| compound | space group | system | theory | remark | result | measured |
|---|---|---|---|---|---|---|
| InGaS$_{3}$ | R3c | neutral Ga-on-In antisite, supercell size: 40 atoms, reference: pure elements | PBEsol | - | formation enthalpy 0.08 eV | - |
| alpha-germanium selenide | - | - | HSE06@PBE | - | computed band-gap energy 1.15 eV | band gap 1.1 eV (orthorhombic, indirect) |
| PdNiIn3 | P3m1 | (11-20) surface, 6.7 Å film | PBEsol | - | average nearest-neighbor distance ⟨d$_{NN}$⟩ 2.646 angstrom; geometric slab thickness excluding atomic radii 4.710 angstrom; minimum atomic pair distance r$_{min}$ 2.537 angstrom | - |
| germanium monosulfide | R3m | - | HSE06 | - | computed E$_{g}$ (direct) 0.428 eV | GeS (Pnma): smallest direct gap 1.7 eV (single crystal, 20 K, photoreflectance) |
| MoSSe | Cm | sheet, 1 layer | rev-vdW-DF2 | - | ionisation energy 5.79 eV | - |
| Ba2Mg3HfZrCo2 | Pm | - | PET-OMat-S (machine-learned potential) | - | Hill-averaged shear modulus G$_{H}$ 19.87 GPa; VRH-averaged elastic modulus E 50.87 GPa; highest zone-center phonon frequency of the computed cell 223.3 1/cm; excess enthalpy over a mechanical mixture of P2/m Ba$_{2}$Mg$_{3}$Zr$_{2}$Co$_{2}$ and P2/m Ba$_{2}$Mg$_{3}$Hf$_{2}$Co$_{2}$ 0.357 meV per atom; polycrystalline Poisson's ratio ν (Hill average) 0.280; speed of sound (longitudinal, polycrystalline) 3.480 km/s | - |
| tungsten | - | (110)-oriented slab, thickness ~9 Å, Ta replacing the outermost W atoms | LDA+SOC | - | computed band-gap energy 0.00 eV | - |
| Ca$_{2}$PbTiO$_{6}$ | I4/m | - | PBEsol | - | computed band-gap energy 1.59 eV | - |
| InGaO$_{3}$ | R3c | neutral vacancy on the In sublattice, calculated in a cell of 40 atoms | LDA | - | mean outward relaxation of the nearest neighbours around the defect 0.139 angstrom; largest atomic shift in the host crystal 0.232 angstrom | - |
| Co$_{2}$NiSi$_{6}$ (100) surface | Immm | 7.6 Å thick layer | PBE | - | mean density of states in a window of roughly ±0.2 eV centred on E$_{F}$ 0.544 states/eV per atom | - |
| BaNbS$_{3}$ | P6$_{3}$/mmc | substitutional Bi impurity at the Nb site, sublattice concentration 1/6 | r2SCAN | - | substitutional energy 3.09 eV | - |
| LiSbSeS | Pm | - | PW91 | - | mean atomic volume 23.5 A^3/atom | - |
| ScGaN2 | R-3m | - | PBEsol | - | a-axis lattice constant 3.105 angstrom; cell length c 14.75 angstrom; D$_{calc}$ 5.771 g/cm³; average nearest-neighbor distance ⟨d$_{NN}$⟩ 2.161 angstrom; minimum atomic pair distance r$_{min}$ 2.149 angstrom | - |
| AgGaNBr (11$\bar{2}$0) surface | R3m | 10.0 Å thick layer | r2SCAN+D3(BJ)-ATM+SOC | - | electron affinity 5.48 eV | - |
| Li2Ga2AlSn | Cm | - | PBEsol | - | D$_{calc}$ 4.303 g/cm³; average nearest-neighbor distance ⟨d$_{NN}$⟩ 2.655 angstrom; a-axis lattice constant 15.88 angstrom; unit-cell parameter b 4.366 angstrom; cell length c 7.548 angstrom; lattice parameter β (conventional cell) 118.1 ° | - |
| Sb$_{2}$SeTe$_{2}$ | R3m | 2D sheet, 1-layer-thick film | LDA | - | computed band-gap energy 0.79 eV | bulk Sb2SeTe2 (alloy, R-3m): band gap 0.42 eV (98 K, FTIR) |
| C15 YRh$_{2}$ | - | substitutional La impurity at the Y site, doped with 25% lanthanum | LDA | - | mean density of states in a window of roughly ±0.4 eV centred on E$_{F}$ 0.687 states/eV per atom | - |
| stannous fluoride (001) surface | P4$_{1}$2$_{1}$2 | 15.0 Å thick layer | PBE0@PBE | - | computed band-gap energy 4.69 eV | - |
| GaAl5N6 | Cm | neutral N vacancy (site 6 of 6), 36-atom cell, from the pure elements | TPSS | doubtful: it includes the strain energy of another functional's geometry | formation enthalpy 5.36 eV | - |
| Al$_{2}$GaP$_{2}$As (010) surface | Imm2 | 17.6 Å thick layer | PBEsol | - | surface formation energy 1.02 J m-2 | - |
| Nb$_{4}$CP$_{3}$ | P3m1 | neutral vacancy on the C sublattice (site 2 of 2), supercell size: 48 atoms, reference: pure elements | MACE-MPA-0 (machine-learned potential) | - | formation enthalpy 1.01 eV | - |
| IrPtSi2 | Pmc21 | - | PBEsol | - | lowest zone-centre optic mode frequency (negative when imaginary) 63.58 1/cm | - |
| gallium(II) sulfide | - | 2D sheet | PW91 | - | ionisation energy 6.32 eV | - |
| NbW2MoS8 | P-6m2 | neutral S vacancy (site 3 of 4), 36-atom cell | PBE+D3(BJ) | - | mean density of states in a window of roughly ±0.4 eV centred on E$_{F}$ 0.208 states/eV per atom | - |
| Co$_{2}$GaAl (110) surface | P4/mmm | 10.1 Å thick layer | PBE | - | surface formation energy 1.75 J m-2 | - |
| La$_{3}$LuO$_{6}$ (11$\bar{2}$0) surface | P3m1 | 5.8 Å thick layer | PBE | - | surface formation energy 0.99 J m-2 | - |
| carbon | R$\bar{3}$m | 2D sheet, 2L | LDA | - | cleavage energy 0.15 J m-2 | - |
| Al$_{2}$NP (11$\bar{2}$0) surface | R3m | 5.2 Å thick layer | HSE06 | - | computed E$_{g}$ (direct) 1.662 eV | - |
| Ga$_{3}$As$_{2}$Sb | Cm | neutral Sb-on-Ga antisite (next to 2 As and 2 Sb), calculated in a cell of 30 atoms | PBE | - | mean outward relaxation of the nearest neighbours around the defect 0.254 angstrom; largest atomic shift in the host crystal 0.343 angstrom | - |
| MgZnO2 | P3m1 | (11-20) surface, 9.9 Å film | r2SCAN+rVV10 | doubtful: it includes the strain energy of another functional's geometry | surface formation energy 1.43 J m-2 | - |
| SnGeHfSiO8 | Imm2 | - | PBE | doubtful: it includes the strain energy of another functional's geometry | excess enthalpy over a mechanical mixture of Imm2 SnGeSi$_{2}$O$_{8}$ and Imm2 SnGeHf$_{2}$O$_{8}$ 30.17 meV per atom | - |
| SrRuO3 | Pnma | (001) surface, 11.2 Å film | PBE | - | surface formation energy 1.04 J m-2 | - |